Simulation summary

We ran DFT-PBEsol on AlIn₃Sn₂S₂ [C2] and found that its V/N is 29 A^3/atom. When SrPtO₃ [Imma] (+1% biaxial strain in the (100) plane) is calculated with MACE-MPA-0 (machine-learned potential), the V/N is 13 A^3/atom. When magnesium hexafluorotitanate (MgTiF₆) [C2/m] is calculated with r2SCAN+D3(BJ)-ATM, the V/N is 13 A^3/atom. When Ca4SeTe3 [Cmmm] (-1.5% uniaxial strain along [010]) is calculated with SevenNet-l3i5 (machine-learned potential), the V/N is 31 A^3/atom. When CaVNiSb₂ [F222] is calculated with PET-OMat-S (machine-learned potential), the V/N is 22 A^3/atom. When Ti₃Cu₄Ge₂ [P-62m] is calculated with vdW-DF3-opt1, the V/N is 14 A^3/atom. We ran DFT-HSE06 on Hg₃CdSeTe₃ [Pmm2] and found that its V/N is 34 A^3/atom. We ran WC on Sr2ZnO3 [Immm] and found that its V/N is 15 A^3/atom. When tin carbide (SnC) [P3m1] is calculated with DFT-PBEsol, the V/N is 16 A^3/atom. When In₄NSb₃ [P3m1] is calculated with DFT (LDA), the V/N is 29 A^3/atom. We ran r2SCAN+rVV10 on Ti₂Co₂Al [Immm] and found that its V/N is 14 A^3/atom. When AuAt [F-43m] is calculated with LDA+SOC, the V/N is 34 A^3/atom. When SmRh₃B [Pm-3m] is calculated with PBEsol+U, the V/N is 15 A^3/atom. As measured, SmRh3B (Pm-3m) has a volume of 14.76 Å³/atom (diffraction). When MgPbF6 [Fm-3m] is calculated with DFT-r2SCAN, the V/N is 16 A^3/atom. In experiments on MgPbF6 (R-3), the volume is 13.88 Å³/atom (diffraction). When ordered Sn₀.₅Ge₀.₅O₂ [Cmmm] (-1.5% biaxial strain in the (001) plane) is calculated with DFT-PBEsol, the V/N is 11 A^3/atom. When MnFeIr₆Al₄ [C2/m] is calculated with DFT-PBEsol, the V/N is 13 A^3/atom. When YZr₂N₃ [P-3m1] is calculated with r2SCAN+D3(BJ)-ATM, the V/N is 13 A^3/atom. We ran DFT-PBEsol on ZrTaZn [Imma] and found that its V/N is 18 A^3/atom. When ordered Sn₀.₂Si₀.₄Ge₀.₄ [Cm] (at 1.5 GPa) is calculated with GFN1-xTB (tight binding), the V/N is 24 A^3/atom. When Ge₆SiC [R3m] (+1% uniaxial strain along [0001]) is calculated with r2SCAN+rVV10, the V/N is 20 A^3/atom. When TlMgGaCl6 [P312] is calculated with DFT-r2SCAN, the V/N is 28 A^3/atom. We ran Tersoff (force field) on GeSi7 [Pmm2] and found that its V/N is 20 A^3/atom. When cadmium germanium phosphide chalcopyrite is calculated with DFT (LDA), the V/N is 22 A^3/atom. When it is measured, the volume is 22.15 Å³/atom (diffraction). When TbNbSi [P4/nmm] is calculated with DFT-HSE06, the V/N is 20 A^3/atom. When Pb₂H₂O₂ClBr [P3m1] is calculated with DFT-r2SCAN, the V/N is 20 A^3/atom. When HfSe2Br2 [P-1] is calculated with rVV10, the V/N is 28 A^3/atom. We ran r2SCAN+D3(BJ) on barium iodide (BaI₂) [I4/mmm] and found that its V/N is 47 A^3/atom. In the lab, BaI2 (Pnma) shows a volume of 42.18 Å³/atom (diffraction). We ran MACE-MPA-0 (machine-learned potential) on Mo2PtB2 [Immm] and found that its V/N is 11 A^3/atom. We ran DFT-r2SCAN on La₂S₂Se [Immm] and found that its V/N is 33 A^3/atom. When Sr₂GaAuN [P4/mmm] is calculated with SCAN+rVV10, the V/N is 22 A^3/atom. When TiZn₂Sn [P4/mmm] is calculated with r2SCAN-L, the V/N is 17 A^3/atom. When PbCdSe₂ [Pmc2₁] is calculated with PET-OMat-S (machine-learned potential), the V/N is 34 A^3/atom.